Task: estimate the r2SCAN+D3(BJ) result for CH4N2Te (space group P2_12_12, no. 18) (0.5 GPa) (remark: doubtful).
Answer: effective mass of electrons 1.31 m₀

Task: estimate the MACE-MPA-0 (machine-learned potential) result for Zr3TiO (space group Pm-3m).
Answer: atomic volume 17.9 A^3/atom

Measurements on Fe3Sn2 (R-3m) find a net moment of 1.26 μB/atom (roughly, at 5 K, by magnetometry, on a single crystal).
Task: estimate the GGA-PBEsol result for Fe3Sn2 (space group R-3m, no. 166).
Answer: net spin moment 1.19 μB per atom

Q: What does HSE06 hybrid DFT give for GaPSi (space group R3m, no. 160)?
A: The calculated bandgap is 1.68 eV.

As measured, La2O7Zr2 (Fd-3m) has a = 10.793 Å (298 K) and a density of 5940 kg/m³, or 5.94 g/cm³.
Q: What does HSE06 hybrid DFT give for pyrochlore La2O7Zr2?
A: The lattice parameter a is 10.78 angstrom, the theoretical density is 6.064 g/cm^3, the avg. NN distance r_NN is 2.163 angstrom, the d_min(Zr–first shell) is 2.099 angstrom and the maximum distance from Zr to its first-shell neighbors is 2.099 angstrom.

Task: estimate the AM05 result for Ge3SeTe2 (space group Immm).
Answer: VRH shear modulus G 40.96 GPa, Young's modulus E in the Hill approximation 97.12 GPa, Poisson's ratio (Voigt–Reuss–Hill average) 0.186, v_L (polycrystal) 4.184 km s⁻¹ and polycrystalline shear wave velocity 2.600 km s⁻¹

Task: estimate the r2SCAN+D3(BJ) result for AsB4NP2 (space group Pmm2, no. 25) (2 GPa).
Answer: calculated bandgap 0.00 eV

Task: estimate the HSE06 hybrid DFT result for NaScW2O8 (space group P-3m1) (remark: doubtful: two programs disagree under PBEsol).
Answer: Im(ñ) at 193 nm 0.431

Task: estimate the HSE06 hybrid DFT result for MoS10Sn4 (space group P-3m1, no. 164).
Answer: calculated bandgap 0.00 eV

Task: estimate the GGA-PBEsol result for Li2NaP2Y (space group P-3m1, no. 164) (remark: doubtful).
Answer: ε_∞ (isotropic average) 10.96 and static refractive index n(0) averaged over directions 3.310

Q: What does r2SCAN meta-GGA give for Fe4MoV5 (space group P4/mmm, no. 123) (remark: doubtful)?
A: The mean density of states in a window of roughly ±0.2 eV centred on E_F is 0.711 states/eV per atom, the spin polarization around the Fermi energy is 13.51 %, the largest on-site spin moment is 2.595 μB and the atomic orbital magnetic moment (most magnetic element) is 0.046 μB.

Task: estimate the r2SCAN meta-GGA result for anticotunnite Li2O (under biaxial strain of +1.5% in the (100) plane).
Answer: effective mass of electrons 0.84 m₀

Task: estimate the HSE06 hybrid DFT result for Ag2CuFrTe2 (space group C2/m, no. 12).
Answer: mean distance between the tellurium site and the 3 closest atoms 2.604 angstrom

Q: What does RPA@r2SCAN give for Ca2NiO4 (space group I4/mmm, no. 139) (ferromagnetic)?
A: The formation energy is -2.16 eV per atom.

Q: What does HSE06 hybrid DFT give for Ag2CoS4Sn (space group I-4, no. 82) (under biaxial strain of -1% in the (001) plane)?
A: The largest on-site spin moment is 2.572 μB, the strain-induced change in total energy is 0.791 meV/atom and the average in-plane stress (σ_xx + σ_yy)/2 (tensile > 0) is -0.546 GPa.

Task: estimate the GGA-PBEsol result for Bi2Mn6P (space group P-62m, no. 189) (ISPIN = 1).
Answer: atomic volume 14.2 A^3/atom